In experiments on SnS2 (P-3m1), the highest zone-centre phonon is 339 cm⁻¹ (single crystal, room-temperature far-infrared reflectivity).
Q: What does hybrid DFT (HSE06) give for tin disulfide in Fd-3m (remark: without LO-TO splitting)?
A: The highest Γ-point phonon frequency is 328 cm⁻¹.

Q: What does Stillinger-Weber (force field) give for Cd3HgSeS2Te in Cm?
A: The V/N is 27.7 Å³/atom.

Task: estimate the optB86b-vdW result for CsRbNa4Cu2S4 in Cmmm.
Answer: V/N 27.3 Å³/atom

Q: What does PET-OMat-S (machine-learned potential) give for ε1-Cu3Ge in Pmmn (remark: without LO-TO splitting)?
A: The highest Γ-point phonon frequency is 235 cm⁻¹.

Q: What does HSE03 give for Ti4RuPd in P4/mmm?
A: The density of states within about 0.2 eV of the Fermi energy is 0.553 states/eV per atom.

When unstrained Bi (rhombohedral, R-3m) is measured, the highest zone-centre phonon is 90 cm⁻¹ (single crystal, 300 K, Raman scattering).
Task: estimate the DFT (LDA) result for rhombohedral bismuth in R-3m (under biaxial strain of +0.8% in the (11-20) plane) (remark: without LO-TO splitting).
Answer: highest Γ-point phonon frequency 99 cm⁻¹

Task: estimate the AM05 result for ordered ScSb0.2P0.8 in Immm.
Answer: calculated bandgap energy 0.00 eV

Q: What does PET-OMat-S (machine-learned potential) give for TaNb7Pt4 in I4mm?
A: The V/N is 17.6 Å³/atom.

Task: estimate the hybrid DFT (HSE06) result for Al4NP2Sb in P-4m2 (+1.6% biaxial strain in the (110) plane).
Answer: lowest Γ-point phonon frequency excluding acoustic modes (imaginary reported as negative) 71.67 cm⁻¹

Task: estimate the HSEsol result for CuScAl4O8 in R3m (remark: without LO-TO splitting).
Answer: highest Γ-point phonon frequency 780 cm⁻¹

Task: estimate the N12-SX result for Zr2MgAl in Cmmm.
Answer: calculated bandgap energy 0.00 eV

Task: estimate the DFT (r2SCAN) result for BaCaPdCd in R3m.
Answer: density of states within about 0.2 eV of the Fermi energy 0.647 states/eV per atom and average band velocity magnitude at EF 3.878 10⁵ m/s

Q: What does hybrid DFT (HSE06) give for CsLiHgF6 in P312?
A: The V/N is 19.1 Å³/atom.

Q: What does DFT (r2SCAN) give for LaPtGe3 in I4mm (+3% uniaxial deformation along [001])?
A: The mean transverse strain ε_trans is -0.884 %.

Task: estimate the HISS result for TaNbCuAl3 in R3m (+1% uniaxial deformation along [1-100]).
Answer: strain energy 1.467 meV per atom and axial stress under uniaxial loading (tensile positive) 3.122 GPa

Task: estimate the DFT (r2SCAN) result for Ba3NAs in P6_3/mmc.
Answer: harmonic mean of the directional hole effective masses 0.299 m_0

Q: What does TASK give for Sc2Hf2O7 in C2/m?
A: The electron band mass is 2.01 m_0.

Q: What does PET-OMat-S+D3(BJ) (machine-learned potential) give for K2ThCu2S4 in C2/m (pressurized to 1.5 GPa)?
A: The lowest Γ-point phonon frequency excluding acoustic modes (imaginary reported as negative) is 77.85 cm⁻¹.

Q: What does DFT (PBEsol) give for Mn5SSe3Te in R3m (remark: not the ground state)?
A: The calculated bandgap energy is 0.00 eV.

Q: What does GFN1-xTB (tight binding) give for Ge3C in R3m (uniaxial ε_[11-20] = -2.25%, ε⊥ = 0)?
A: The density of states within about 0.2 eV of the Fermi energy is 0.127 states/eV per atom, the strain energy is 3.769 meV per atom and the axial stress under uniaxial loading (tensile positive) is -2.979 GPa.

Q: What does revTPSS give for NaBaOH in P4/nmm?
A: The calculated bandgap energy is 2.42 eV.

As measured, BiCrO3 (C2/c) has an ordered moment of 2.55 μB (for Cr, by neutron diffraction).
Task: estimate the vdW-DF-cx result for BiCrO3 in R3c.
Answer: largest on-site spin moment 2.688 μB

Q: What does DFT (r2SCAN) give for AlSiP in P3m1?
A: The V/N is 20.5 Å³/atom.

Q: What does hybrid DFT (HSE06) give for Pb4CdTe3Se2 in C2/m?
A: The V/N is 31.4 Å³/atom.